Calculated properties

Within r²SCAN, gold (Fm-3m) is found to have a V/N of 17.6 A^3/atom. Experimentally, it has a volume of 16.96 Å³/atom (diffraction).
Within vdW-DF-C09, the (100) surface of PtNiGe (Pmmn) (5.6 Å film) is found to have an electronic density of states near the Fermi level (within about 0.2 eV) of 0.578 states/eV per atom.
The (11-20) surface of LiCuClBr (P3m1) (9.7 Å film) was studied in GGA-PBEsol, where its theoretical bandgap equals 2.11 eV.
In substituting for Pb in MgAu2PbSn2 (R3m) (1 in 4) was studied in PET-OMat-S (machine-learned potential), where its energy of substitution equals -0.18 eV.